First-principles data

compound	space group	case	expt.	method	remark	calculated min. direct gap [eV]
AuGaSSe	I2<sub>1</sub>2<sub>1</sub>2<sub>1</sub>	cell parameters taken from AgGaSSe	-	r2SCAN+SOC	-	0.295
CsCu<sub>3</sub>O<sub>2</sub>	P-3m1	-	-	WC	-	1.538
magnesium peroxide (MgO<sub>2</sub>)	Pa-3	(001)-plane biaxial strain: -3%	MgO2 (Pa-3): optical gap 4.41 eV (nanostructure, UV-Vis absorption)	hybrid DFT (HSE06)	-	6.372
Tl<sub>2</sub>ZrF<sub>6</sub>	P-3m1	(0001)-plane biaxial strain: +3%	-	HISS	-	6.761
cesium hydrosulfide (CsHS)	P2<sub>1</sub>/m	-	-	hybrid DFT (HSE06)	-	4.232
Ba<sub>2</sub>SiF<sub>8</sub>	C2/m	-	-	DFT (r2SCAN)	-	7.188
beryllium telluride (BeTe)	F-43m	strained +3.38% in shear between [110] and [001]	unstrained BeTe (F-43m): smallest direct gap 4.1 eV (298 K)	hybrid DFT (HSE06)	-	4.091
Hf<sub>2</sub>N<sub>2</sub>S	P-3m1	at 2 GPa	-	hybrid DFT (HSE06)	-	3.039
SiC2N4	Pn-3m	at 2 GPa	-	hybrid DFT (HSE06)	-	5.571
Cd2HfO4	C2/m	+0.75% biaxial strain in the (001) plane	-	DD-RSH-CAM	-	4.309
hafnium germanate (HfGeO<sub>4</sub>)	I4<sub>1</sub>/amd	cell parameters taken from HfSiO<sub>4</sub>	-	hybrid DFT (HSE06)	-	6.993
SnMgSe<sub>2</sub>	P6<sub>3</sub>mc	-	-	hybrid DFT (HSE06)	-	2.061
ordered InP<sub>0.5</sub>As<sub>0.5</sub>	P3m1	(0001)-plane biaxial strain: -2.4%	-	DFT-PBEsol	doubtful: the gap is so narrow that the bands may be crossed or inverted	0.025
Be2Hg2ZnS5	I-4m2	-2.4% uniaxial strain along [110]	-	DD-PBE0	-	1.992
Al₂GaInN₄	#82	+1.5% biaxial strain in the (001) plane	-	DD-r2SCANH	-	3.661
CsYIn<sub>2</sub>Br<sub>6</sub>	R3	cell parameters taken from CsLaIn<sub>2</sub>Br<sub>6</sub>	-	HISS	-	4.507